Calculated properties

GGA-PBEsol run on InP (indium(III) phosphide) [P6₃/mmc] finished: V/N = 21 Å³/atom [expt.: InP (F-43m): volume 25.41 Å³/atom (diffraction)]
r2SCAN+SOC run on Ca₂Pt₃Cu [R3̄m] finished: formation enthalpy = -0.9 eV per atom
DD-r2SCANH run on TiSiO₄ (titanium orthosilicate) [Pmc2₁] finished: calculated Eg = 5.1 eV
PET-OMat-S (machine-learned potential) run on ScTiCu₄In₂ [P4/mmm] finished: lowest zone-center optical phonon frequency (negative if imaginary) = 44.34 cm-1
DFT-LDA run on HfFe5 [F-43m], +3.6% uniaxial strain along [110], other dimensions held finished: mean density of states in a window of roughly ±0.2 eV centred on EF = 0.915 states/eV per atom, spin polarization near EF = -23.28 %, maximum local spin moment = 2.794 Bohr magnetons
GGA-PBEsol run on YTeF [P-6m2] finished: lowest zone-center optical phonon frequency (negative if imaginary) = 139.6 cm-1, κL,c(300 K) = 6.257 W/m-K
BEEF-vdW run on W2IrRu [P4/mmm] finished: in-plane ρ0 × λ (⊥ c) = 5.086 10⁻¹⁶ Ω m², out-of-plane (c-axis) ρλ product = 10.69 10⁻¹⁶ Ω m²
GGA-PBEsol run on Cd₃HgTl₄Cl₄ [I4̄2m] (remark: without LO-TO splitting) finished: highest optical phonon frequency at Γ = 113 cm-1
r²SCAN run on MgCdZn2TeSe3 [Cm] finished: average bond length from Te to its 4 closest atoms = 2.701 angstrom, average bond length from Se to its 4 closest atoms = 2.549 angstrom
DFT-LDA run on scheelite-type yttrium arsenate finished: stiffness matrix element C13 = 109.9 GPa, stiffness matrix element C33 = 252.0 GPa, stiffness matrix element C44 = 76.78 GPa, νH = 0.297, polycrystalline longitudinal sound velocity = 7.054 km s⁻¹, polycrystalline shear wave velocity = 3.792 km s⁻¹
MACE-MPA-0 (machine-learned potential) run on Ta4GeP3 [C2] finished: GH = 109.2 GPa, E_Hill = 273.6 GPa, maximum zone-centre vibrational frequency of the computational cell = 319.1 cm-1, νH = 0.253, polycrystalline longitudinal sound velocity = 5.364 km s⁻¹, polycrystalline shear wave velocity = 3.085 km s⁻¹
PET-MAD-S 1.6 (machine-learned potential) run on CsKGaInCl6 [R3] finished: lowest zone-center optical phonon frequency (negative if imaginary) = 29.70 cm-1
r²SCAN run on MnNiGa [I4mm] finished: mean density of states in a window of roughly ±0.2 eV centred on EF = 0.475 states/eV per atom, mean carrier speed at the Fermi energy = 5.167 10⁵ m/s, spin polarization near EF = -24.16 %, maximum local spin moment = 3.848 Bohr magnetons
r²SCAN run on TaCo₂In [Fm3̄m], on the lattice of TaRu2In finished: net magnetization = 0.5 μB/atom
optB86b-vdW run on TaNb₃C₃ [R3m] finished: formation enthalpy = -0.6 eV per atom
r²SCAN run on Ta₂V₂CN₃ [P3m1] finished: basal-plane ρe-ph at room temperature = 22.66 μΩ cm, phonon-limited resistivity along the c axis at room temperature = 270.1 μΩ cm, e-ph coupling constant = 0.332, mean free path le of conduction electrons at room temperature = 5.413 nm
r²SCAN run on Ni₃PtAs₈ [R3̄] finished: density = 8.169 g/cm3, mean nearest-neighbour distance = 2.399 angstrom, unit-cell parameter a = 8.239 angstrom, c = 10.07 angstrom, average bond length from Pt to its 6 closest atoms = 2.492 angstrom, average bond length from Ni to its 6 closest atoms = 2.400 angstrom
DD-r2SCANH run on HgMgC₄N₄S₄ [I4̄] finished: calculated direct band gap = 5.213 eV
GGA-PBEsol run on YScIn₂N₄ [P4mm], -1% uniaxial strain along [001] finished: calculated direct band gap = 0.586 eV
r²SCAN run on Hf4Sb3AsBi4 [I4mm] finished: mean density of states in a window of roughly ±0.4 eV centred on EF = 0.271 states/eV per atom, maximum zone-centre vibrational frequency of the computational cell = 169.6 cm-1, HfAsBi–HfSbBi mixing energy (P4/nmm endmembers as reference) = 20.95 meV per atom
Tersoff (force field) run on Ge2Si [P-3m1], +1.5% biaxial strain in the (0001) plane finished: V/N = 22 Å³/atom
DD-r2SCANH+SOC run on ZnTiF₆ (zinc hexafluorotitanate) [R3̄] finished: calculated direct band gap = 9.496 eV
GGA-PBEsol run on HgMg₃Te₃Se [Pm] (remark: doubtful) finished: one-third of the trace of the high-frequency dielectric tensor = 7.689, n∞ (orientational average) = 2.773
GGA-PBEsol run on TaNb2Mo2Rh [I4mm], at 8 GPa finished: mean density of states in a window of roughly ±0.4 eV centred on EF = 0.677 states/eV per atom